DFT results

Compound  Space group  Functional  Remark  Result  experiment
trigonal Sc2Zr4O8Se2S  P-3m1, #164  the RPA on formation and cohesion (on r2SCAN's orbitals)  from hcp Zr  RPA-calculated E_form -3.16 eV per atom  -
monoclinic BAsO4  Cc, #9  the RPA on formation and cohesion (on r2SCAN's orbitals)  -  RPA-calculated E_form -1.90 eV per atom; E_coh (RPA) 4.94 eV per atom  -
CaMg(BO3)F  Pnma  the RPA on formation and cohesion (on r2SCAN's orbitals)  -  RPA-calculated E_form -3.24 eV per atom; E_coh (RPA) 5.61 eV per atom  -
Rb2HgO2  I4/mmm  the RPA on formation and cohesion (on r2SCAN's orbitals)  -  RPA-calculated E_form -1.19 eV per atom  -
trigonal Na2TeI6  P312, #149  the RPA on formation and cohesion (on r2SCAN's orbitals)  -  RPA-calculated E_form -0.71 eV per atom; E_coh (RPA) 1.97 eV per atom  -
orthorhombic SO2  Aea2, #41  the RPA on formation and cohesion (on r2SCAN's orbitals)  -  RPA-calculated E_form -1.07 eV per atom; E_coh (RPA) 3.62 eV per atom  -
YZn2  Imma  the RPA on formation and cohesion (on r2SCAN's orbitals)  -  RPA-calculated E_form -0.42 eV per atom; E_coh (RPA) 2.59 eV per atom  formation enthalpy = -143.8 kJ/mol, or -0.4968 eV/atom (powder, 298 K, zinc vapour pressure by dew point)
B4N4Se3  P2  the RPA on formation and cohesion (on r2SCAN's orbitals)  -  RPA-calculated E_form -0.93 eV per atom; E_coh (RPA) 5.34 eV per atom  -